When Y5Pb3 intermetallic (P6_3/mcm) (+3% biaxial strain in the (10-10) plane) is calculated with r2SCAN meta-GGA, the volume is 30.7 Å³/atom. When CuAu-type PtNi is calculated with DFT-LDA, the volume is 12.4 Å³/atom. When La4AgAuCu2Se8 (P2) (+1.5% uniaxial strain along [010]) is calculated with PET-OMat-S (machine-learned potential), the volume is 25.0 Å³/atom. We ran r2SCAN meta-GGA on CsCl-type RuTi and found that its volume is 14.5 Å³/atom. Experiment gives it a volume of 14.42 Å³/atom (diffraction). When zinc oxide (ZnO) is calculated with SevenNet-0 (machine-learned potential), the shear modulus (Hill average) is 38.38 GPa, the Young's modulus (Hill average) is 105.1 GPa, the elastic constant C11 is 186.4 GPa, the elastic constant C12 is 115.7 GPa, the elastic constant C13 is 98.31 GPa and the elastic constant C33 is 208.5 GPa. In the lab, ZnO (P63mc) shows a shear modulus of 46 GPa (polycrystal, 298 K), a Young's modulus of 123 GPa, a C11 of 207 GPa (300 K), a C12 of 121.1 GPa (zincite, single crystal, 298 K), a C13 of 105.1 GPa (single crystal) and a C33 of 221 GPa (hexagonal, single crystal, 293 K, ultrasonic). We ran r2SCAN meta-GGA on beta-Si3N4 (P6_3/m) and found that its computed smallest direct gap is 5.204 eV. As measured, Si3N4 (Fd-3m) has a band gap of 4.85 eV (powder, soft X-ray emission and absorption). When V6PtPd (Pm-3) (-0.75% biaxial strain in the (001) plane) is calculated with MACE-MPA-0 (machine-learned potential), the energy relative to the unstrained cell is 1.533 meV/atom and the mean in-plane stress, positive in tension is -2.433 GPa. We ran PBE0@PBE on ordered Na0.5Li0.5Ta0.5Nb0.5O3 (R3) (+0.5% uniaxial strain along [1-100]) and found that its computed band gap is 5.78 eV.